Calculations on Ge substituting for Al in BAlAs2 in P3m1 (1 in 9) with PBEsol yield an a-axis lattice constant of 3.655 Å, a unit cell dimension c of 6.256 Å, an average of the 4 shortest interatomic distances from the doping site of 2.404 Å and an atomic volume change ΔΩ/Ω_0 of -0.089 %.
Calculations on Ba2PrSbO6 in #225 with PBEsol yield an a-axis lattice constant of 8.550 Å, a density of 6.729 g/cm3, a mean distance to the closest neighbouring atom of 2.241 Å and a mean separation ⟨d⟩ between barium and its 12 closest neighbors of 3.026 Å. Measurements on it find a = 8.604 Å (295 K, powder X-ray diffraction) and a density of 6.676 g/cm³.
Calculations on a Pb-for-Ga substitution (site 1 of 2) in In2GaAs3 in #156 (1 in 6) with PBE yield an a-axis lattice constant of 4.302 Å, a unit cell dimension c of 21.11 Å, an average of the 4 shortest interatomic distances from the doping site of 2.823 Å and an atomic volume change ΔΩ/Ω_0 of 2.096 %.
Calculations on CdO in #225 with r2SCAN yield an a-axis lattice constant of 4.724 Å, a density of 8.089 g/cm3, a mean distance to the closest neighbouring atom of 2.362 Å and a mean separation ⟨d⟩ between cadmium and its 6 closest neighbors of 2.362 Å. In experiments on it, a = 4.695 Å (298 K) and the density is 8150 kg/m³, or 8.15 g/cm³ (cubic, 298 K).
Calculations on Ta2NbN3 in #174 with PBE yield an a-axis lattice constant of 5.234 Å and a unit cell dimension c of 2.921 Å.
With PBE, we obtain for α-GeTe in R3m an a-axis lattice constant of 4.219 Å, a unit cell dimension c of 10.86 Å, a density of 5.957 g/cm3, a mean distance to the closest neighbouring atom of 2.847 Å and a shortest interatomic distance of 2.847 Å. In experiments on it, a = 4.17, c = 10.71 Å (rhombohedral) and the density is 6.2 g/cm³ (rhombohedral, low-temperature, experimental density).
Calculations on a Zn-for-In substitution in Zr2InC MAX phase (25% Zn) with PBEsol yield an a-axis lattice constant of 3.319 Å, a unit cell dimension c of 14.76 Å, an average of the 12 shortest interatomic distances from the doping site of 3.153 Å and an atomic volume change ΔΩ/Ω_0 of -1.849 %.
Calculations on a Nb-for-Ta substitution (site 3 of 3) in Hf2ZrTa3N6 in #156 (16.7% Nb) with r2SCAN yield an a-axis lattice constant of 3.043 Å, a unit cell dimension c of 16.65 Å, an average of the 6 shortest interatomic distances from the doping site of 2.228 Å and an atomic volume change ΔΩ/Ω_0 of 0.091 %.
Calculations on CuCr2Se4 in #227 with LDA yield an a-axis lattice constant of 10.09 Å. In the lab, CuCr2Se4 (Fd-3m) shows a = 10.357 Å (spinel, normal spinel).
Calculations on an O-for-N substitution (next to 2 Hf and 4 Ti) in ordered Hf0.25Ti0.75N in #12 (6.25% O) with PBEsol yield an a-axis lattice constant of 10.03 Å, a unit-cell parameter b of 3.035 Å, a unit cell dimension c of 5.279 Å, an average of the 6 shortest interatomic distances from the doping site of 2.237 Å and an atomic volume change ΔΩ/Ω_0 of 0.220 %.
Calculations on beta-Mn2V2O7 in #12 with PBE yield an a-axis lattice constant of 6.429 Å, a unit-cell parameter b of 8.757 Å, a unit cell dimension c of 5.057 Å, a density of 3.867 g/cm3, a mean distance to the closest neighbouring atom of 1.805 Å and a β angle of the conventional unit cell of 102.4 degrees. As measured, it has a = 6.713, b = 8.725, c = 4.969 Å (beta, monoclinic, diffraction, on the paper's own axes) and a density of 3.79 g/cm³ (thortveitite type, pycnometry).
Calculations on rock-salt MnO with PBE (remark: not the ground state) yield an a-axis lattice constant of 4.444 Å. In the lab, it shows a = 4.445 Å (rocksalt, 300 K, diffraction).
With PBEsol, we obtain for a 2D form of TiS2 an a-axis lattice constant of 3.352 Å and a thickness excluding van der Waals radii of 2.845 Å.
With PBEsol, we obtain for SbSeBr in Pnma an a-axis lattice constant of 8.141 Å, a unit-cell parameter b of 3.979 Å and a unit cell dimension c of 10.49 Å. Experiment gives SbSeBr (Pnma) a = 8.321, b = 4.017, c = 10.23 Å (film, X-ray diffraction, on the paper's own axes).
With PBE, we obtain for Cu substituting for Zn in ZnSb2O4 in P42/mbc (1 in 4) an a-axis lattice constant of 8.802 Å, a unit cell dimension c of 6.028 Å, an average of the 6 shortest interatomic distances from the doping site of 2.158 Å and an atomic volume change ΔΩ/Ω_0 of 1.583 %.
With r2SCAN, we obtain for YSc4N5 in #87 an a-axis lattice constant of 7.258 Å, a unit cell dimension c of 4.609 Å, a density of 4.634 g/cm3, a mean distance to the closest neighbouring atom of 2.230 Å and a shortest interatomic distance of 2.211 Å.